Calculated properties

At the r²SCAN level, Co2Si in Pnma shows a saturation magnetization of 0.57 T, a modulus of the electron spin polarization P(EF) of 29 % and an energy advantage of parallel spin alignment over the best alternative arrangement of 16 meV per magnetic atom.
At the r2SCAN+U level, NiIn2O5 in P21/c shows a saturation magnetization of 0.00 T.
At the r2SCAN+rVV10 level, Sn2VO3(BO3) in P21/c shows a saturation magnetization of 0.00 T and an energy advantage of parallel spin alignment over the best alternative arrangement of -6 meV per magnetic atom.
At the r²SCAN level, Ba4CaGe in P4/nmm shows a saturation magnetization of 0.00 T.
At the r2SCAN+U level, GdCrO4 in I41/amd shows a saturation magnetization of 1.14 T and an energy advantage of parallel spin alignment over the best alternative arrangement of 2 meV per magnetic atom. Experimentally, it has a saturation moment per atom of 1.312 μB (powder, 4 K, SQUID magnetometry at 9 T).
According to r2SCAN+U, CuNiHfO4 in Pc has a saturation magnetization of 0.00 T.
According to r2SCAN+rVV10, Fe3Sb2 in C2/m (remark: the magnetic order is undecided) has a saturation magnetization of 0.97 T, a modulus of the electron spin polarization P(EF) of 44 % and an energy advantage of parallel spin alignment over the best alternative arrangement of 0.0 meV per magnetic atom.
At the r²SCAN level, MnAl2 in I4/mmm shows a saturation magnetization of 0.00 T, a modulus of the electron spin polarization P(EF) of 0.00 % and an energy advantage of parallel spin alignment over the best alternative arrangement of -43.2 meV per magnetic atom.
According to r2SCAN+rVV10, BiSi2O4 in C2 (remark: the magnetic order is undecided) has a saturation magnetization of 0.03 T, a modulus of the electron spin polarization P(EF) of 34 % and an energy advantage of parallel spin alignment over the best alternative arrangement of 0.0 meV per magnetic atom.
According to r2SCAN+U, lanthanum cobaltite in Pnma has a saturation magnetization of 0.40 T. In experiments on LaCoO3 (phase not stated), the saturation moment per atom is 0.12 μB (10 K, tensile-strained epitaxial film on LSAT(110), magnetization curve).
According to r²SCAN, Sc5C3As in Cmcm (remark: the magnetic order is undecided) has a saturation magnetization of 0.08 T and a modulus of the electron spin polarization P(EF) of 51 %.
According to HSE, Ba2CaIrO6 in Fm-3m has a saturation magnetization of 0.00 T.
According to r²SCAN, CsBaLaIrO6 in F-43m has a saturation magnetization of 0.00 T.
According to r2SCAN+rVV10, GeTaS4 in P21/m has a saturation magnetization of 0.00 T, a modulus of the electron spin polarization P(EF) of 0.00 % and an energy advantage of parallel spin alignment over the best alternative arrangement of -28 meV per magnetic atom.
At the r²SCAN level, Ca3RuO5 in P21/c shows a saturation magnetization of 0.00 T and an energy advantage of parallel spin alignment over the best alternative arrangement of -2 meV per magnetic atom.
At the r²SCAN level, MoFe3Au3ZnSn in P4mm (remark: the magnetic order is undecided) shows a saturation magnetization of 0.65 T and a modulus of the electron spin polarization P(EF) of 23 %.